Computed values

Within DFT-PBEsol, SrCa6Cd (P4/mmm) is found to have a V/N of 37.3 Å3/atom.

Within DFT (r2SCAN), Sc5Al2P7 (C2/m) is found to have a volumetric mass density of 3.231 g/cm³, a mean NN distance of 2.564 Å, a lattice parameter a of 11.79 Å, a b of 5.274 Å, a c-axis length of 8.258 Å and an angle β between the conventional lattice vectors a and c of 97.44 degrees.

AlGa2P3 (P3m1) (+1% biaxial strain in the (11-20) plane, other dimensions held) was studied in DFT-PBE, where its mean NN distance equals 2.395 Å, its minimum first-shell coordination distance d_min of Ga equals 2.396 Å and its maximum first-shell Ga–neighbour separation r_max equals 2.411 Å.

Within DFT-PBE, a sheet of GaTe (on the lattice of GaSe) is found to have a hole conductivity effective mass (directional harmonic mean) of 0.173 mₑ.

Within r²SCAN+D3(BJ), zirconium trisulfide (ZrS3) (P21/m) (+1% biaxial strain in the (001) plane) is found to have a V/N of 21.1 Å3/atom.

Within DFT (LDA), LiSbZr2O6 (C2/m) is found to have a V/N of 15.2 Å3/atom.

NbAs (I41md) (on the lattice of NbP) was studied in DFT-PBE, where its G_VRH equals 106.1 GPa, its Hill Young's modulus EH equals 279.3 GPa, its C11 equals 387.6 GPa, its C12 equals 232.0 GPa, its C13 equals 193.0 GPa and its C33 equals 300.1 GPa.

Within LAK, InScZnO4 (R3m) is found to have a hole conductivity effective mass (directional harmonic mean) of 2.014 mₑ.

Within DFT-PBE, Cd3CTe (Pmmm) (remark: doubtful) is found to have a b of 4.362 Å.

Within DFT (r2SCAN), ZrHf2O6 (I4/mmm) is found to have a calculated lowest direct band-gap energy E_dir of 4.156 eV.

SnTiPbBaO6 (P42/mmc) was studied in DFT-PBE, where its heat of formation equals -2.21 eV atom⁻¹.

Within rSCAN, ZnHg2SeTe2 (I-4m2) (remark: doubtful: it includes the strain energy of another functional's geometry) is found to have a heat of formation of -0.35 eV atom⁻¹.

Cs2SnI6 (Fm-3m) (-2% uniaxial strain along [001]) was studied in DFT-PBEsol, where its calculated bandgap equals 0.00 eV.

Within GW (G0W0 from LDA), PtHfS4 (P2/m) (+1.6% biaxial strain in the (001) plane) is found to have a calculated lowest direct band-gap energy E_dir of 1.558 eV.

Si5GeP8 (Pm) (-3% biaxial strain in the (010) plane) was studied in PBE+D3, where its calculated bandgap equals 0.00 eV.

Within DFT-PBE, CaSrF4 (P4/mmm) is found to have a V/N of 15.4 Å3/atom.

Within MACE-MPA-0 (machine-learned potential), Nb3RuN4 (P3m1) (remark: doubtful: it relaxed to a cell whose proportions differ from the given one's by over 8%) is found to have a V/N of 11.4 Å3/atom.

Within DFT (LDA), VO2 (Fm-3m) is found to have a compression modulus of 305 GPa. Experiment gives VO2 (monoclinic M1, P21/c) a bulk modulus of 194 GPa (single crystal, 300 K, single-crystal XRD equation of state).

Within PBE+U, VZnNaO4 (Cmcm) is found to have a V/N of 12.6 Å3/atom.

Within MACE-MPA-0 (machine-learned potential), a 2D sheet of Ga2TeSe (+1% biaxial strain in its plane) is found to have a strain energy of 1.370 meV per atom and an avg. in-plane σ2D (tension > 0) of 0.626 N/m.

Cd2SSe (P3m1) (+1.5% biaxial strain in the (11-20) plane) was studied in DFT-PBE (remark: without LO-TO splitting), where its highest optical phonon frequency at Γ equals 240 cm^-1.

Within GFN1-xTB (tight binding), Sn2Ge3Si7 (Cm) (-1.5% uniaxial strain along [001]) is found to have a strain energy of 2.076 meV per atom and a uniaxial stress (tension positive) of -1.926 GPa.

Within PBE+U, MnK3B2O6 (Pnnm) is found to have a V/N of 16.0 Å3/atom.

GaB2AsSb2 (Imm2) was studied in PET-OMAD-S+D3(BJ) (machine-learned potential), where its heat of formation equals 0.17 eV atom⁻¹.